Simulation summary

* Zr2Ti2Si3 [C2/m]: r2SCAN meta-GGA volume 17 Å³ per atom
* YLu₂Sc₃Pd₆ [Immm], +1% [001] uniaxial strain: GGA-PBEsol volume 19 Å³ per atom
* Nb₂Mn₃Rh [P6₃/mmc]: r2SCAN meta-GGA volume 13 Å³ per atom
* aluminium phosphate [P6₄22], +1% (0001) biaxial strain: SevenNet-0 (machine-learned potential) volume 15 Å³ per atom [observed: unstrained AlPO4 (P3121): volume = 12.86 Å³/atom (diffraction)]
* C₄H₅NO₄Se [P1̄]: HSE06+D3(BJ) volume 11 Å³ per atom
* CdScPdNi [F4̄3m]: GGA-PBEsol volume 16 Å³ per atom
* gamma′-trinickel aluminide, -2% (001) biaxial strain: GGA-PBEsol volume 11 Å³ per atom
* K4PdP2 [R-3m]: GGA-PBEsol volume 33 Å³ per atom
* Sc₅CuSe₆S₂ [R3m], -0.5% (0001) biaxial strain: r2SCAN meta-GGA volume 23 Å³ per atom
* Ni₂MnGa [I4/mmm], at 10 gigapascals: CHGNet 0.3.0 (machine-learned potential) volume 11 Å³ per atom
* fluorite-type PtSn₂, -0.75% (111) biaxial strain: r2SCAN+SOC volume 22 Å³ per atom [observed: unstrained PtSn2 (Fm-3m): volume = 22.19 Å³/atom (diffraction)]
* InSb₃S₂Te₄ [Pm]: SevenNet-0+D3(BJ) (machine-learned potential) volume 28 Å³ per atom
* ScYAl₂O₆ [P3̄m1]: LAK volume 11 Å³ per atom
* Na3Eu3Sb2Bi [P-62m]: GGA-PBEsol volume 30 Å³ per atom
* Hf₂ZrGeO₈ [C2/m]: GGA-PBEsol volume 12 Å³ per atom
* Os₂Fe₄GaSn [Amm2], +2.4% (010) biaxial strain: MACE-MPA-0 (machine-learned potential) volume 14 Å³ per atom
* V3ZrS8 [R-3m]: r2SCAN+D3(BJ) volume 19 Å³ per atom
* Sb4TeSe3Cl4 [P3m1], -0.8% biaxial strain in the (0001) plane: r2SCAN+D3(BJ) volume 29 Å³ per atom
* RbHg₂ScTe₄ [I222]: HSE06 hybrid DFT volume 41 Å³ per atom
* V8O15 [P-1], +1.5% uniaxial strain along [010]: GGA-PBEsol volume 10 Å³ per atom [observed: unstrained V8O15 (P-1): volume = 9.90 Å³/atom (diffraction)]
* Sn₄SbAs₂ [P1]: HSE06 hybrid DFT volume 30 Å³ per atom
* TaWV2GeSi [Pm]: PET-OMat-S (machine-learned potential) volume 15 Å³ per atom
* Nb₂Co₃Cu [R3̄m], -2% (101̄0) biaxial strain: HSE06 hybrid DFT volume 12 Å³ per atom
* MnNi2Sb [P4/mmm]: r2SCAN meta-GGA volume 14 Å³ per atom [observed: MnNi2Sb (Fm-3m): volume = 13.50 Å³/atom (diffraction)]
* C₁₀H₁₆O₅ [P1]: PET-OMAD-S+D3(BJ) (machine-learned potential) (remark: doubtful: the cell isn't fully relaxed) volume 8 Å³ per atom [observed: volume = 8.60 Å³/atom (200 K, diffraction)]
* Nb₈Co [Fmmm], at 4 gigapascals: PET-OMat-S (machine-learned potential) volume 17 Å³ per atom
* Zr2MoGe2 [P4/mbm], +3% biaxial strain in the (100) plane: r2SCAN meta-GGA volume 18 Å³ per atom
* Cu2ZnGeS4 [Fmm2]: PET-MAD-S 1.6 (machine-learned potential) volume 19 Å³ per atom
* ZrRuSi [Pnma]: MACE-MPA-0 (machine-learned potential) volume 16 Å³ per atom [observed: ZrRuSi (P-62m): volume = 15.78 Å³/atom (diffraction)]
* orthorhombic bismuth(III) selenide [Pnma]: PET-OMat-S (machine-learned potential) volume 30 Å³ per atom [observed: volume = 28.11 Å³/atom (diffraction)]
* rocksalt cadmium sulphide, at 7.5 gigapascals: SevenNet-0 (machine-learned potential) volume 19 Å³ per atom [observed: CdS (F-43m) at ambient pressure: volume = 24.81 Å³/atom (diffraction)]
* C2N2O6S2 [C2/c], at 6 GPa: optB88-vdW volume 11 Å³ per atom